| formula | space group | case | functional | theoretical electronic band gap [eV] | experiment |
|---|---|---|---|---|---|
| CaYCuSi | F-43m | - | PBEsol+SOC | 0.0 | - |
| Cd3SbBrCl2 | Pm | - | evGW@r2SCAN | 1.5 | - |
| MgSnS2 | P6_3mc | - | r2SCAN+rVV10+SOC | 1.3 | - |
| Ca3GeO5 | P-43m | - | HSE | 4.1 | - |
| AlVO4 | Cmcm | - | PBEsol+DMFT | 3.8 | - |
| LiIBr2 | P6_3/mmc | - | r²SCAN | 1.0 | - |
| wurtzite-stannite MgCu2SiSe4 | - | -2.4% uniaxial strain along [010] | HSE | 2.2 | - |
| perovskite LaLuO3 | - | -1% biaxial strain in the (001) plane | ωB97X | 11.4 | LaLuO3 (Pnma): optical gap 5.6 eV (at an unstated temperature, on a single crystal) |
| CsKLi2Te2 | P4mm | - | HSE | 2.9 | - |
| HfZr2O6 | Cm | - | r2SCAN+D3(BJ) | 4.5 | - |
| Ga2PAs | P21/m | - | evGW0@r2SCAN | 1.0 | Ga2PAs (alloy, F-43m): band gap 2.0 eV (300 K) |
| Ag2SiS3 | Cc | - | r2SCANh | 2.5 | - |
| YGaO3 | R32 | - | DFT-LDA | 3.3 | - |
| MgLa2 | Cmcm | +1% biaxial strain in the (001) plane | N12-SX | 0.0 | - |
| CsKNb2O6 | R3m | - | ωB97X | 9.7 | - |
| NiAg5 | Cmmm | -0.75% biaxial strain in the (001) plane | r2SCAN+SOC | 0.0 | - |